Calculated properties

formula  space group  case  functional  remark  volume [Å³/atom]  measured
AlCr$_2$Mo  #225  -  r2SCAN  doubtful  13.7  -
Si$_2$CGe  #156  (0001) biaxial strain, ε = +2.4%  AM05  -  15.6  -
PbFI  P4/nmm  -  PET-MAD-S 1.6 (machine-learned potential)  doubtful: it relaxed to a cell whose proportions differ from the given one's by over 8%  27.1  volume = 26.33 Å³/atom (293 K, diffraction)
LuTaSe4  C2/c  -  N12  -  23.3  -
Mg2C3  C2/m  -  HSE06  -  10.8  -
TaHf$_3$N$_4$  #187  -  PBEsol  -  11.1  -
Ga$_6$Se$_5$S  #156  at 3 GPa  HSE06+D3(BJ)  -  21.6  -
ZrC$_2$  #191  -  AM05  -  9.3  -
CuAg$_2$Mo$_2$  #107  +2.4% strain applied along the [001] axis  r2SCAN  -  15.4  -
GaPt$_5$P  #123  -1.5% strain applied along the [110] axis  PBEsol  -  14.8  -
germanium carbide  #187  (0001) biaxial strain, ε = -2%  GFN1-xTB (tight binding)  -  12.3  -
GaNaCs$_2$H$_6$  #225  -  LDA  -  14.4  -